Calculations on a 2D sheet of MoSSe (+2% in-plane biaxial strain) with LDA yield a min. optical phonon freq. at Γ (imag. as negative) of 127.0 1/cm.
Calculations on sphalerite (ZnS) (-2.4% [110] uniaxial strain) with PBE yield a min. optical phonon freq. at Γ (imag. as negative) of 262.8 1/cm, an average high-frequency dielectric constant of 6.004 and a n_avg (long-wavelength limit, mean over directions) of 2.450. In experiments on unstrained ZnS (F-43m), the refractive index is 2.34 (at 671 nm). In experiments on unstrained ZnS (zinc blende, F-43m), the electronic permittivity is 5.1.
With PBEsol, we obtain for SnBaP2O8 (space group C2/m) an average nearest-neighbor distance at the 6-coordinate Sn site of 2.044 Å.
Calculations on PtSr2SeO6 (space group C2/m) with PBE (remark: doubtful) yield a direction-averaged hole mass mh (harmonic mean) of 3.622 m₀.
With PBEsol, we obtain for CuCoZr2 (space group Pm) (-1.5% [001] uniaxial strain) an electronic DOS in a window of about ±0.2 eV centered on the Fermi energy of 0.885 states/eV per atom and a Fermi-surface average of vF of 2.294 10⁵ m/s.
With MACE-MPA-0 (machine-learned potential), we obtain for Be2TiGeO6 (space group R3) a mean atomic volume of 9.7 Å3/atom.
With PBE, we obtain for Ti2SrCaO6 (space group Pmm2) a mean atomic volume of 12.3 Å3/atom.
Calculations on 2H-CuGaO2 (space group P63/mmc) (-1.5% biaxial strain in the (0001) plane) with PBE yield a mean atomic volume of 11.2 Å3/atom. When unstrained CuGaO2 (R-3m) is measured, the volume is 11.32 Å³/atom (diffraction).
Calculations on CrV2O3F3 (space group P2_1) with PBE+U yield an a of 4.693 Å, a unit-cell parameter b of 4.716 Å, a c of 9.335 Å and an angle between the a and c axes of the conventional cell of 90.50 degrees.
Calculations on AlSb (space group R-3m) with r2SCAN yield a mass per unit volume of 5.468 g/cc. As measured, AlSb (sphalerite, F-43m) has a density of 4.218 g/cm³.
Calculations on Ti2Al3 (space group R-3m) with EAM (force field) yield a polycrystalline shear modulus in the Voigt-Reuss-Hill approximation of 20.93 GPa, a Hill Young's modulus EH of 57.03 GPa, a single-crystal elastic constant C11 of 105.9 GPa, a single-crystal elastic constant C12 of 59.19 GPa, a single-crystal elastic constant C13 of 46.96 GPa and a single-crystal elastic constant C33 of 103.7 GPa.
With PBE+D3(BJ), we obtain for HgLiP (space group F-43m) (+1% (111) biaxial strain) a min. optical phonon freq. at Γ (imag. as negative) of 160.1 1/cm.
Calculations on Al2PtCo (space group P4/mmm) with PBE yield a formation energy of -0.77 eV per atom.
Calculations on Na2GeO3 (space group Cmc2_1) (external pressure of 10 GPa) with AM05 yield a mean atomic volume of 12.3 Å3/atom. When Na2GeO3 (Cmc21) at ambient pressure is measured, the volume is 13.78 Å³/atom (diffraction).
With PBE, we obtain for ZrWSn2Se4S4 (space group C2/m) (remark: doubtful: the average over energy may be far from the value at the Fermi level itself, and can even change the other way) an electronic DOS in a window of about ±0.4 eV centered on the Fermi energy of 0.432 states/eV per atom.
Calculations on Co2BeO3 (space group Imm2) (-3% (001) biaxial strain) with SevenNet-l3i5 (machine-learned potential) yield a mean atomic volume of 10.3 Å3/atom.
With MACE-MPA-0 (machine-learned potential), we obtain for beta-pyrochlore Os2CsO6 (external pressure of 6 GPa) a mean atomic volume of 14.4 Å3/atom.
With PBE+D3(BJ), we obtain for Ti2VSnSe8 (space group P-3m1) (-3.6% biaxial strain in the (0001) plane) an a of 3.438 Å, a c of 24.15 Å, a mass per unit volume of 6.026 g/cc, an average nearest-neighbor distance of 2.553 Å, a smallest first-neighbour distance of selenium of 2.500 Å and a longest Se–neighbour distance in the first coordination sphere of 2.641 Å.
With MACE-MPA-0 (machine-learned potential), we obtain for ZrGeN2 (space group P4/mmm) (remark: without LO-TO splitting) a highest Γ-point phonon frequency of 338 1/cm.
With r2SCAN, we obtain for AlGaIn4Sb6 (space group P3m1) a min. optical phonon freq. at Γ (imag. as negative) of 24.64 1/cm.
With LDA, we obtain for Cs2Te (space group Fm-3m) a calculated smallest direct gap of 2.482 eV. As measured, Cs2Te (Pnma) has a band gap of 3.3 eV.
With PET-OMAD-S (machine-learned potential), we obtain for W4VSi10 (space group I4/mmm) a single-crystal elastic constant C44 of 169.6 GPa, a νH of 0.186, a vL (polycrystal) of 6.891 km/s, a transverse sound velocity vt of the polycrystalline aggregate of 4.279 km/s and a Debye temperature from elastic constants of 594.0 K.
With PBEsol, we obtain for SiO2 (space group Pccn) ((100) biaxial strain, ε∥ = +1.6%, ε⊥ = 0) a calculated band gap of 5.40 eV. When unstrained SiO2 (amorphous, fused silica) is measured, the band gap is 9.0 eV (298 K).
Calculations on In6ZnGeN8 (space group P3m1) with GFN1-xTB (tight binding) yield an incompressibility of 74 GPa.